First-principles data

According to PET-OMat-S (machine-learned potential), Ge2Se3Sn4Te3 [P2/m] (pressurized to 2 GPa) has a volume of 27.2 Å³/atom.
Measurements on In (I4/mmm) find a volume of 26.02 Å³/atom (diffraction). According to PET-OMat-S (machine-learned potential), In [I4/mmm] has a volume of 27.5 Å³/atom.
At the DFT (PBEsol) level, RbAlBiH [P3m1] shows a volume of 27.5 Å³/atom.
At the DFT (PBEsol) level, AlMo2TaW2 [I4/mmm] shows a volume of 15.7 Å³/atom.
At the DFT (PBEsol) level, As4HgMgSi2 [Aem2] shows a volume of 23.8 Å³/atom.
In experiments on AlN (P63mc), the volume is 10.43 Å³/atom (diffraction). At the SevenNet-0 (machine-learned potential) level, cubic aluminum nitride [F-43m] shows a volume of 10.6 Å³/atom.
At the GAM level, AgGaGeSe4 [I-4] shows a volume of 28.3 Å³/atom.
At the CHGNet 0.3.0 (machine-learned potential) level, Mo5Ni2 [C2/m] (remark: doubtful: it relaxed to a cell whose proportions differ from the given one's by over 8%) shows a volume of 14.5 Å³/atom.
According to DFT (PBEsol), Co4Zn [I4/m] (parallel (FM) spin order) has a volume of 10.8 Å³/atom.
At the DFT (PBEsol) level, NaCl-type erbium phosphide (ε_biax = +2.4% in the (110) plane) (remark: not the ground state) shows a volume of 22.1 Å³/atom.
At the DFT (PBEsol) level, AuO6ScSr2 [Fm-3m] shows a volume of 12.8 Å³/atom.
Measurements on HgO (Imm2) find a volume of 16.13 Å³/atom (diffraction). At the r2SCAN+D3(BJ) level, rock salt mercuric oxide shows a volume of 14.3 Å³/atom.
According to DFT-LDA, AgGaOS [C2] (remark: doubtful: a label or description may not fit the structure that was computed) has a volume of 16.4 Å³/atom.
According to DFT (r2SCAN), Ag5Ni4 [I4/mmm] has a volume of 14.4 Å³/atom.
According to MACE-MPA-0 (machine-learned potential), ordered Hf0.5Zr0.5Co2 [P-3m1] has a volume of 13.8 Å³/atom.
According to DFT-LDA, ordered Si0.5Sn0.5 [P-3m1] has a volume of 26.1 Å³/atom.